## LuAuO2 in P63/mmc
HSE06 hybrid DFT results
remark: without LO-TO splitting
highest-frequency Γ mode without LO–TO splitting: 697 cm⁻¹

## Cd₃ZnSe₄ in R3m, pressure: 2 GPa
r2SCAN meta-GGA results
remark: without LO-TO splitting
highest-frequency Γ mode without LO–TO splitting: 232 cm⁻¹

## calcium dibromide in R3̄m
r²SCAN+D3(BJ) results
remark: without LO-TO splitting
highest-frequency Γ mode without LO–TO splitting: 219 cm⁻¹

## AgCr₄NiS₈ in F4̄3m
DFT (PBEsol) results
remark: doubtful; without LO-TO splitting
highest-frequency Γ mode without LO–TO splitting: 410 cm⁻¹

## Hg₄BeSe₄Te in Imm2
DFT (PBEsol) results
remark: without LO-TO splitting
highest-frequency Γ mode without LO–TO splitting: 434 cm⁻¹

## lead monotelluride in P6₃/mmc
DFT (PBEsol) results
remark: without LO-TO splitting
highest-frequency Γ mode without LO–TO splitting: 108 cm⁻¹
lab value: PbTe (Fm-3m): highest zone-centre phonon 31.69 cm⁻¹ (300 K, zone-centre TO phonon)

## TiWS₂Te₂ in P6̄m2, uniaxially strained by +2% along [112̄0], zero transverse strain
rVV10 results
remark: without LO-TO splitting
highest-frequency Γ mode without LO–TO splitting: 338 cm⁻¹

## Pd₃Ir₃GeSi₂ in P6̄
SevenNet-0 (machine-learned potential) results
remark: without LO-TO splitting
highest-frequency Γ mode without LO–TO splitting: 374 cm⁻¹

## Sc₂AlN₃ in I4/mmm, pressure: 1.5 GPa
GAM results
remark: without LO-TO splitting
highest-frequency Γ mode without LO–TO splitting: 691 cm⁻¹

## InB₃P₂Sb₂ in P3m1
HSE06 hybrid DFT results
remark: without LO-TO splitting
highest-frequency Γ mode without LO–TO splitting: 705 cm⁻¹

## MgAl₂Se₄ in Fd3̄m
r2SCAN meta-GGA results
remark: without LO-TO splitting
highest-frequency Γ mode without LO–TO splitting: 371 cm⁻¹

## Ca₃Fe₂PbO₉ in P3̄m1
r2SCAN meta-GGA results
remark: without LO-TO splitting
highest-frequency Γ mode without LO–TO splitting: 685 cm⁻¹

## MgCd2Zn3S6 in P3m1
DFT (PBEsol) results
remark: without LO-TO splitting
highest-frequency Γ mode without LO–TO splitting: 386 cm⁻¹

## VMnIn₂ in F4̄3m
HSE06 hybrid DFT results
remark: without LO-TO splitting
highest-frequency Γ mode without LO–TO splitting: 155 cm⁻¹

## Ca₂PI in P3̄m1
r2SCAN meta-GGA results
remark: without LO-TO splitting
highest-frequency Γ mode without LO–TO splitting: 268 cm⁻¹

## ScNbMoGa in P4mm, biaxially strained by -0.5% in the (110) plane
HSE06 hybrid DFT results
remark: without LO-TO splitting
highest-frequency Γ mode without LO–TO splitting: 284 cm⁻¹

## strontium tin oxide in Cmcm
r²SCAN+D3(BJ)-ATM results
remark: without LO-TO splitting
highest-frequency Γ mode without LO–TO splitting: 686 cm⁻¹

## CsLaTe₂O₈ in P3̄m1
r2SCAN meta-GGA results
remark: without LO-TO splitting
highest-frequency Γ mode without LO–TO splitting: 874 cm⁻¹

## Ag₂CdSnSe₄ in I4̄2m, biaxially strained by +1.5% in the (110) plane
PET-OMat-S (machine-learned potential) results
remark: without LO-TO splitting
highest-frequency Γ mode without LO–TO splitting: 207 cm⁻¹

## LaNb₂Ru₃ in P4/mmm, ε_biax = +2.4% in the (100) plane, all other strains zero
r2SCAN meta-GGA results
remark: without LO-TO splitting
highest-frequency Γ mode without LO–TO splitting: 261 cm⁻¹

## Mg3PCl3 in Pm-3m
PET-OMat-S (machine-learned potential) results
remark: without LO-TO splitting
highest-frequency Γ mode without LO–TO splitting: 320 cm⁻¹

## orthorhombic silicon(IV) sulfide, under uniaxial strain of -3% in the [100] direction
HSE06+D3 results
remark: without LO-TO splitting
highest-frequency Γ mode without LO–TO splitting: 637 cm⁻¹
lab value: unstrained SiS2 (bulk chain structure of edge-sharing tetrahedra, Ibam): highest zone-centre phonon 630 cm⁻¹ (Raman)

## cinnabar-type mercury(II) selenide
DFT (PBEsol) results
remark: without LO-TO splitting
highest-frequency Γ mode without LO–TO splitting: 211 cm⁻¹
lab value: HgSe (F-43m): highest zone-centre phonon 133 cm⁻¹ (90 K, Raman scattering)

## wolframite nickel tungsten oxide, biaxially strained by +3% in the (100) plane
DFT (PBEsol) results
remark: not the ground state; without LO-TO splitting
highest-frequency Γ mode without LO–TO splitting: 817 cm⁻¹
lab value: unstrained NiWO4 (P2/c): highest zone-centre phonon 887 cm⁻¹ (powder, Raman scattering)

## GaAl₅N₆ in P31m
PET-OMAD-S+D3(BJ) (machine-learned potential) results
remark: without LO-TO splitting
highest-frequency Γ mode without LO–TO splitting: 733 cm⁻¹

## ZrSc2Pt3Pd3In3 in Imm2, +2% biaxial strain in the (100) plane
r2SCAN meta-GGA results
remark: without LO-TO splitting
highest-frequency Γ mode without LO–TO splitting: 211 cm⁻¹

## rock-salt titanium(III) nitride in Fm3̄m, biaxially strained by -1% in the (111) plane
PET-MAD-S 1.6 (machine-learned potential) results
remark: without LO-TO splitting
highest-frequency Γ mode without LO–TO splitting: 547 cm⁻¹

## Cd5SSe3Te in R3m, +1.2% uniaxial strain along [11-20]
DFT (PBEsol) results
remark: without LO-TO splitting
highest-frequency Γ mode without LO–TO splitting: 272 cm⁻¹

## V₂MoO₈ in Cmm2, under uniaxial strain of -1.5% in the [010] direction
r2SCAN meta-GGA results
remark: without LO-TO splitting
highest-frequency Γ mode without LO–TO splitting: 1020 cm⁻¹

## TaMoVCrC2 in P4mm, -2% uniaxial strain along [110]
r2SCAN meta-GGA results
remark: without LO-TO splitting
highest-frequency Γ mode without LO–TO splitting: 692 cm⁻¹

## Al2AsSb in P3m1
MACE-MPA-0 (machine-learned potential) results
remark: without LO-TO splitting
highest-frequency Γ mode without LO–TO splitting: 328 cm⁻¹

## Ta2Si in I4/mcm, -1.2% uniaxial strain along [100]
DFT (PBEsol) results
remark: without LO-TO splitting
highest-frequency Γ mode without LO–TO splitting: 435 cm⁻¹